Crystal; Symmetry; System; Functional; Remark; Result; experiment
SrIr2Zn; R-3m; -; r2SCAN; -; site moments (Ir) 0.09 μB; -
LaZr2Pd9; P4/mmm; -; r2SCAN; metallic, and in good metals electrons carry most of the heat; "electronic thermal conductivity by Wiedemann Franz at 300 K 110 W/(m K); bulk over shear modulus 2.20; longitudinal sound speed 4.89 km/s; transverse sound speed 2.60 km/s; mean sound speed 2.91 km/s; Debye temperature 338 K; minimum lattice thermal conductivity 0.86 W/(m K)"; -
Cs3LiIrO4; C2/c, No. 15; -; r2SCAN; -; mean spins with what they induce (Ir) 3 μB; -
NaPm(SeO4)2; I-4m2; -; r2SCAN; -; "electrons per atom (filled shells, Pm 5d) 1.1; band centre from the valence band top (filled shells, Pm 5d) -3.06 eV; electrons per atom (filled shells, Se 4p) 1.4; band centre from the valence band top (filled shells, Se 4p) -5.17 eV; electrons per atom (filled shells, O 2p) 4.9; band centre from the valence band top (filled shells, O 2p) -1.97 eV"; -
C9H11AlO2Se; P-1, No. 2; -; r²SCAN+rVV10; -; "electron density of states mass 4.0 m_e; effective density of conduction states at 300 K 2e+20 per cm³; distance to the next conduction band 0.16 eV; hole mass 4.1 m_e; hole density of states mass 3.9 m_e; effective density of valence states at 300 K 1.9e+20 per cm³"; -
Y6AuSe3S2; C2/m, No. 12; -; r2SCAN; -; volume 23.5 Å³ per atom; -
LiVO2; C2/m, No. 12; -; HSE06; -; calculated least direct gap 3.01 eV; -
Ca2Al3O6F; P-1; -; r²SCAN shifted to the HSE06 gap; -; "refractive index at long wavelengths 1.62; electronic permittivity 2.64; refractive index at 589 nm 1.64; birefringence at long wavelengths 0.006; birefringence at 589 nm 0.007; Abbe number 63"; Ca2Al3O6F (hexagonal): refractive index 1.618 (at 589 nm, along c)
La2NiSi; P21/m, No. 11; -; r2SCAN; -; "elastic constant (C44) 6.9 GPa; elastic constant (C55) 9.3 GPa; elastic constant (C66) 23.4 GPa; elastic constant (C15) -0.4 GPa; elastic constant (C25) -1.2 GPa; elastic constant (C35) -6.6 GPa"; -
BiSb2Te4; R-3m, No. 166; Mössbauer hyperfine parameters of 121Sb; r²SCAN+rVV10; -; "isomer shift against InSb (Sb) -5.54 mm/s; quadrupole coupling (Sb) 2.76 mm/s; field gradient Vzz (Sb) -6.30 ×10²¹ V/m²; field gradient's asymmetry (Sb) 0.00"; -
Ba6AgO2; C2/c, No. 15; -; HSE06; -; calculated band gap 0.00 eV; -
Y2PSe; R-3m, No. 166; -; r2SCAN; -; "field gradient Vzz (Y) 0.41 ×10²¹ V/m²; field gradient's asymmetry (Y) 0.00; field gradient Vzz (P) 0.41 ×10²¹ V/m²; field gradient's asymmetry (P) 0.00; field gradient Vzz (Se) 0.18 ×10²¹ V/m²; field gradient's asymmetry (Se) 0.00"; -
SrPtAuSn2; P4/nmm; -; r2SCAN; -; states at Fermi level with spin-orbit coupling 0.38 per eV per atom; -
La2Mg4CuAg; Amm2, No. 38; -; r2SCAN; -; "unscreened plasma energy of free electrons 3.36 eV; least unscreened plasma energy over polarisations 3.09 eV; lowest plasmon 10.91 eV; plasmonic quality −ε1/ε2 at 633 nm 0.59; sunlight absorbed by an opaque piece 35 %; daylight through a 10 nm film 24 %"; -
C5H10N7NaO2; P-1, No. 2; -; r²SCAN+rVV10; -; volume 9.1 Å³ per atom; volume 9.58 Å³/atom (178 K, diffraction)
CoFe2(PO4)3; R-3c; -; r²SCAN+U; -; "mean Bader basin volume (Co) 8.8 Å³; mean Bader basin volume (Fe) 7.5 Å³; mean Bader basin volume (P) 2.8 Å³; mean Bader basin volume (O) 14.8 Å³"; -